DFT results

- AuAg9In2 (Cmmm), at 6 GPa: r²SCAN maximum first-shell bond length around indium 2.942 Å, dilatation ΔV/V -5.031 %
- Fe2Ga (Cmmm), at 12 GPa: GGA-PBEsol electronic density of states near the Fermi level (within about 0.4 eV) 0.906 states/eV per atom, highest spin magnetic moment among all atomic sites 1.768 Bohr magnetons
- In2BAlN4 (Cm): SevenNet-l3i5 (machine-learned potential) volume per atom 11.9 Å³/atom
- Sc2InGaSe6 (R3), +1% biaxial strain in the (0001) plane: r²SCAN volume per atom 24.4 Å³/atom
- GaAlP2 (R3m), R3m order with 12% unlike pairs: GGA-PBE configurational energy relative to the ordered R3m structure containing 25% unlike pairs -0.557 meV atom⁻¹
- GeSi2N4 (P21/m), +2% biaxial strain in the (001) plane: GGA-PBE volume per atom 11.6 Å³/atom
- theta-Al2O3 (C2/m, monoclinic), -1.5% isotropic strain within the (001) plane: rigid-ion Morse (force field) strain energy Es 3.691 meV atom⁻¹, average of the two in-plane principal stresses (tension taken as positive) -4.245 GPa
- hexagonal ZrSeTe (P6_3mc, hexagonal): vdW-DF-cx formation enthalpy -1.04 eV atom⁻¹
- cotunnite HfO2, P = 1.5 GPa: GGA-PBEsol volume per atom 9.7 Å³/atom [lab value: HfO2 (P21/c) at ambient pressure: volume 11.53 Å³/atom (diffraction)]
- TiSiO4 (P2), -0.8% uniaxial strain along [010]: SevenNet-l3i5+D3(BJ) (machine-learned potential) volume per atom 15.2 Å³/atom
- monoclinic MgZn7O8 (Pm, monoclinic), uniaxial strain ε = -1.5% along [001]: GGA-PBE maximum first-shell bond length around oxygen 2.010 Å, mean ε_trans 0.520 %
- trigonal Hf2VCN2 (P3m1, trigonal): TPSS electronic density of states near the Fermi level (within about 0.2 eV) 0.391 states/eV per atom
- orthorhombic LaCr2B6 (Immm, orthorhombic): DFT-LDA (remark: doubtful: it includes the strain energy of another functional's geometry) formation enthalpy -0.57 eV atom⁻¹
- WNb2CrN4 (P-3m1): GGA-PBE (remark: not the ground state) electronic density of states near the Fermi level (within about 0.2 eV) 0.367 states/eV per atom, spin polarization near the Fermi level 4.33 %, highest spin magnetic moment among all atomic sites 1.178 Bohr magnetons
- WMoS2Se2 (P3m1), -1% biaxial strain in the (0001) plane: GFN1-xTB (tight binding) me* 0.83 m0
- tetragonal WSe3 (P4/ncc, tetragonal), -1.5% (001) biaxial strain, out-of-plane dimension fixed: optB88-vdW harmonic average of the effective mass of holes over crystal directions 5.089 m0, strain energy Es 6.334 meV atom⁻¹, average of the two in-plane principal stresses (tension taken as positive) -2.343 GPa